PrCo2Al in Pmma
functional: r2SCAN
remark: 4f moments left out; the magnetic order is undecided
maximum local magnetic moment: 1.97 μ_B
saturation magnetisation μ_0M_s: 0.57 T
spin polarization ratio at the Fermi energy (absolute value): 1 %
energy advantage of parallel spin alignment over the best alternative arrangement: 4 meV per magnetic atom

TiO2 in C2/m
functional: r2SCANh
calculated smallest direct gap: 4.05 eV
ρ: 3.70 g cm⁻³
ΔE vs. competing phases: 42 meV per atom
experiment: TiO2 (anatase, I41/amd): smallest direct gap 3.5 eV; TiO2 (phase not stated): density 4.26 g/cm³

HgBe4Te5 in I-4m2
functional: G₀W₀@r2SCAN (with r2SCAN's spin-orbit coupling added)
calculated lowest direct energy gap at the G0W0 level including spin–orbit interaction: 2.35 eV
calculated energy difference between the lowest direct and fundamental quasiparticle gaps (G₀W₀ including spin–orbit coupling): 0.32 eV

PdS2(001) slab in P-1
functional: r2SCAN+rVV10
surface energy per unit area: 0.2 J m⁻²

La2MgSi2 in Cmmm
functional: r2SCAN
shear modulus μ: 41 GPa
Young's modulus: 99 GPa

Bi4GaGe4O14(AsO4) in Pm
functional: HSE06
magnetic moment: 0.0 μB per atom

BaNb2O3(PO4)2 in R-3m
functional: G0W0 with spin-orbit coupling
calculated E_gap: 4.2 eV
experiment: band gap 3.55 eV (powder, UV/Vis spectroscopy)

Mo3OTe3 in R-3
functional: r2SCAN
ρ: 6.70 g cm⁻³
E_coh per atom: 4.31 eV/atom

CdTa3S6(0001) slab in P6_322, slab: large
functional: r2SCAN
E_ads(H) from r2SCAN: -0.56 eV

In3Zr6N4 in P-6m2
functional: r2SCAN
ρ: 7.37 g cm⁻³
E_coh per atom: 5.98 eV/atom
total DOS at the Fermi energy: 0.518 per eV per atom

AlSb3 in P63mc
functional: HSE06
calculated E_gap: 1.2 eV

NaLi15O8 in F-43m
functional: r2SCAN
formation energy: -1.9 eV/atom

BaGa12O19 in P6_3mc
functional: HSE06
calculated smallest direct gap: 4.14 eV
bandgap calculated with spin–orbit coupling (SOC): 4.10 eV
ρ: 6.31 g cm⁻³
ΔE vs. competing phases: 11 meV per atom

Gd3GaO6 in Cmc2_1
functional: an estimate of Ce³⁺'s light (r2SCAN+U ΔSCF and a learned potential's force constants, scaled to measurement)
predicted energy of the 5d–4f luminescence of Ce³⁺: 2.54 eV

Mg4Zn2As2Te3(20-21) slab in P6_3/mmc
functional: r2SCAN+rVV10
remark: perhaps lowered by a distortion
surface energy per unit area: 0.7 J m⁻²

LiCa4LaMg2S8 in C2/m
functional: r2SCAN
ε_elec from r2SCAN: 4.91

BiRhS in P2_1/c
functional: r2SCAN
ρ: 9.05 g cm⁻³
E_coh per atom: 3.90 eV/atom
experiment: BiRhS (pyrite-type derivative, P213): density 9.88 g/cm³ (298 K, X-ray density)

Ga5IrSi3O15 in P2_1/m
functional: HSE06
calculated smallest direct gap: 3.19 eV
bandgap calculated with spin–orbit coupling (SOC): 2.95 eV
ρ: 5.22 g cm⁻³
ΔE vs. competing phases: 61 meV per atom

Y2Sc3O7 in C2/m, (001) surface
functional: r2SCAN
surface energy per unit area: 1.5 J m⁻²

Ag8Hg4Sn3MoTe8Se8 in C2
functional: r2SCAN+rVV10
magnetic moment: 0.0 μB per atom

K2TiO2(O2) in Pbcn
functional: HSE06
volume: 15 Å³ per atom

Pd2CuAg(0001) slab in P6_3/mmc
functional: RPA, on RPBE's structures
E_ads^RPA(OH): 0.76 eV
oxygen adsorption energy in the random phase approximation: 1.34 eV
atomic oxygen adsorption energy minus OH adsorption energy within the random-phase approximation (RPA): 0.58 eV

LiMg2Hf2TaN6(010) slab in Fddd
functional: r2SCAN
surface energy per unit area: 1.4 J m⁻²

CuMnO2 in C2/m
functional: r2SCAN
shear modulus μ: 45 GPa
Young's modulus: 121 GPa